Simulation summary

trigonal TlAlPAs (P3m1) was studied in PET-OMAD-S (machine-learned potential), where its compression modulus equals 61 GPa. CoRuAl2 (P4/mmm) was studied in PBEsol, where its compression modulus equals 203 GPa. R8 Si (R-3) was studied in MACE-MPA-0 (machine-learned potential) (remark: doubtful: this method may have relaxed the cell to another structure than the given one), where its compression modulus equals 67 GPa. Measurements on it find a bulk modulus of 108 GPa (Si-XII (r8), pressure derivative fixed at 5, compression). SrBiO2Br (Cmcm) was studied in PET-OMat-S+D3(BJ) (machine-learned potential), where its compression modulus equals 45 GPa. Within LDA, fcc Ti is found to have a compression modulus of 122 GPa. Experiment gives Ti (hexagonal, P63/mmc) a bulk modulus of 105 GPa. Within PET-OMat-S (machine-learned potential), B1 HgTe (started as rocksalt) is found to have a compression modulus of 52 GPa. Experimentally, HgTe (F-43m) has a bulk modulus of 42.3 GPa. Within PBE, CsCl-type LaZn is found to have a compression modulus of 47 GPa. tetragonal FePd3Ni3Al (P-4m2) was studied in EAM (force field), where its compression modulus equals 133 GPa. Within PET-OMat-S (machine-learned potential), Nb2RuCu (P4mm) is found to have a compression modulus of 192 GPa. Within PET-MAD-S 1.6+D3(BJ) (machine-learned potential), monoclinic Y3Sc2InN6 (Pm) is found to have a compression modulus of 168 GPa. cubic VN (Fm-3m) was studied in PBEsol, where its compression modulus equals 346 GPa. When VN (B1, Fm-3m) is measured, the bulk modulus is 268 GPa (film on MgO substrate). Within PBE, rhombohedral YInN2 (R-3m) (on the lattice of ScInN2) is found to have a compression modulus of 262 GPa. cubic Zr4CN3 (Pm-3m) was studied in PBEsol, where its compression modulus equals 262 GPa. Mg3InAlO6 (R3m) was studied in SevenNet-l3i5 (machine-learned potential), where its compression modulus equals 132 GPa. monoclinic YAlSi2O7 (C2) was studied in SevenNet-l3i5 (machine-learned potential), where its compression modulus equals 153 GPa. tetragonal CdZn4S5 (I-4m2) was studied in MACE-MPA-0 (machine-learned potential), where its compression modulus equals 66 GPa. Within r²SCAN, tetragonal Zr2CO (P4/mmm) is found to have a compression modulus of 231 GPa. Within r2SCAN+D3(BJ), tetragonal SI2 (P42/mnm) (on the lattice of SeI2) is found to have a compression modulus of 6 GPa. Within SevenNet-0 (machine-learned potential), hexagonal MoB2 (P63/mmc) is found to have a compression modulus of 309 GPa. In experiments on MoB2 (R-3m), the bulk modulus is 296 GPa (powder, synchrotron XRD in diamond anvil cell). CdSnS2 (R-3m) was studied in PBE, where its compression modulus equals 62 GPa. Within PBEsol, cubic In4SbAs3 (P-43m) is found to have a compression modulus of 52 GPa. Within r²SCAN, In4Sb3P (P-43m) is found to have a compression modulus of 48 GPa. Within GFN1-xTB (tight binding), trigonal TaSi4C5 (P3m1) is found to have a compression modulus of 184 GPa. orthorhombic BaSrZr2O6 (Pmm2) was studied in MACE-MPA-0 (machine-learned potential), where its compression modulus equals 143 GPa. Cd3HgS2Se2 (Pmm2) was studied in PBEsol, where its compression modulus equals 57 GPa. tetragonal Ru2CoCuAl2 (P4/mmm) was studied in SevenNet-0 (machine-learned potential), where its compression modulus equals 212 GPa. Within MACE-MPA-0 (machine-learned potential), orthorhombic Mo2Co3Pd3 (Pmmm) is found to have a compression modulus of 216 GPa. Within MACE-MPA-0 (machine-learned potential), Na2HgSiO4 (C2221) is found to have a compression modulus of 63 GPa. Within PW91+U, orthorhombic SnSiO4 (Cmmm) is found to have a compression modulus of 225 GPa. hexagonal CdS was studied in PBE, where its compression modulus equals 54 GPa. Measurements on it find a bulk modulus of 61.5 GPa. Ag2MgHfSe4 (P-3m1) was studied in PET-OMat-S (machine-learned potential), where its compression modulus equals 45 GPa. Within rigid-ion Morse (force field), MgNi3O4 (R-3m) is found to have a compression modulus of 186 GPa.